Li$_{2}$MnCl$_{4}$ (I$\bar{4}$2m, #121) by DFT (PBEsol) → longitudinal sound speed in the polycrystalline material 2.999 km s⁻¹, polycrystalline transverse sound velocity 1.545 km s⁻¹, Debye temperature from elastic constants 180.2 K
Ti$_{3}$Co$_{13}$ (P$\bar{6}$m2, #187), P = 8 GPa by r2SCAN meta-GGA (remark: doubtful) → electronic DOS in a window of about ±0.4 eV centered on the Fermi energy 0.732 states/eV per atom, spin polarization near the Fermi level -69.77 %, largest single-site spin moment (m$_{max}$) 1.898 μ_B
Au$_{3}$NbSe$_{3}$Te (R3m, #160) by PET-OMat-S+D3(BJ) (machine-learned potential) → lowest Γ-point phonon frequency excluding acoustic modes (imaginary reported as negative) 30.06 1/cm
Sc$_{5}$Co$_{4}$Pb (P4/mmm, #123) by r2SCAN meta-GGA (remark: doubtful) → enthalpy of formation -0.35 eV atom⁻¹
C$_{7}$H$_{5}$NO$_{5}$ (P$\bar{1}$, #2), (100)-plane biaxial strain: +0.8% by rVV10 → V/N 9.7 Å³/atom; vs lab value: unstrained C7H5NO5 (P-1): volume 9.91 Å³/atom (120 K, diffraction)
ordered GeSe$_{0.5}$Te$_{0.5}$ (R3m, #160), 40% unlike-species pairs, R3m ordering by r2SCAN+rVV10 → a-axis lattice constant 3.943 angstrom, unit cell dimension c 23.86 angstrom, mass per unit volume 5.455 g/cm^3, mean nearest-neighbor separation 2.683 angstrom
MgPd$_{2}$Ag (F$\bar{4}$3m, #216) by r2SCAN meta-GGA → mass per unit volume 8.967 g/cm^3, mean nearest-neighbor separation 2.748 angstrom, a-axis lattice constant 6.346 angstrom, shortest interatomic distance involving Pd 2.748 angstrom
HgCd$_{3}$Zn$_{4}$Te$_{8}$ (R3m, #160) by GLLB-SC → effective mass of electrons 0.07 m0
Ag$_{5}$BiO$_{5}$ (C2/m, #12) by DFT-LDA → electronic DOS in a window of about ±0.4 eV centered on the Fermi energy 0.390 states/eV per atom
Ca$_{2}$PtNi$_{3}$ (R$\bar{3}$m, #166) by HSE06 hybrid DFT → bulk modulus B 106 GPa
CrP2Se6 (R3), -1.5% biaxial strain in the (0001) plane by r2SCAN+rVV10 → V/N 23.7 Å³/atom
Cd$_{2}$Hg$_{4}$S$_{3}$Se$_{3}$ (P3m1, #156), +3.6% biaxial (0001) strain at constant perpendicular cell length by PBEsol+D3(BJ) → theoretical energy band gap 0.00 eV